Simulation summary

Formula, Space group, Case, measured, Method, Remark, Result
Ga7P6As, Imm2, "+2% uniaxial strain along [100], other dimensions held", -, DFT (LDA), -, directionally averaged hole effective mass (harmonic mean) 0.159 m_e
ordered Sn0.25Ge0.75, P-6m2, -1% isotropic strain within the (0001) plane, -, DFT-r2SCAN, -, "elastic strain energy 2.676 meV atom⁻¹; average in-plane normal stress (+ tensile, − compressive) -1.508 GPa"
GeSiO4, C2, +4.5% uniaxial strain along [001], -, HSE06@PBE, -, computed lowest direct band-gap energy E_dir 6.449 eV
MnN, Fm-3m, -, -, DFT-PBEsol, not the ground state, volume per atom 8.3 Å^3/atom
In1 Li1, Pm-3m, -, -, DFT-PBE, -, density of states within about 0.2 eV of the Fermi energy 0.317 states/eV per atom; mean magnitude of the group velocity on the Fermi surface 12.19 10⁵ m/s
β-Sn3N4, -, -, -, revPBE+D3(BJ), without LO-TO splitting, highest phonon wavenumber at q = 0 (without LO–TO splitting) 756 cm-1
moissanite-6H (SiC), -, initially P63mc, "volume = 10.36 Å³/atom (6-layer polytype, diffraction)", DFT-PBEsol, -, volume per atom 10.4 Å^3/atom
NiAs-type CrTe, -, -, "ordered moment = 2.45 μB (NiAs type, for Cr)", DFT-HSE06, -, largest single-site spin moment (m_max) 3.808 μB
Mn4 O3 S3, R32, -1.5% isotropic strain within the (0001) plane, -, HSEsol, -, largest single-site spin moment (m_max) 4.382 μB
Ba2FeNbO6, P4/mmm, -, -, DFT-r2SCAN, -, density of states within about 0.2 eV of the Fermi energy 0.139 states/eV per atom; degree of spin polarisation around E_F -57.46 %; largest single-site spin moment (m_max) 3.993 μB
MoSe2, -, sheet, -, DFT-PBE, -, lowest Γ-point phonon frequency excluding acoustic modes (imaginary reported as negative) 143.7 cm-1
Ge1 O6 Sc2 Ti1, R3, -, -, DFT-PBE, doubtful: it includes the strain energy of another functional's geometry, E_form -2.79 eV atom⁻¹
O2 Ti1, Fd-3m, external pressure of 4.5 GPa, "O2 Ti1 (anatase, I41/amd) at ambient pressure: electron mass = 1 m_e (approximate)", MS2, -, m_e* 0.95 m_e
Ag1 K5 Te3, P-62m, -, -, DFT (LDA), -, E_form -0.80 eV atom⁻¹
As1 Cu3, P63/mmc, -, -, AM05, doubtful, density of states within about 0.2 eV of the Fermi energy 0.132 states/eV per atom
K2 Li1 Te3, Cmcm, -, -, PW91, -, density of states within about 0.4 eV of the Fermi energy 0.353 states/eV per atom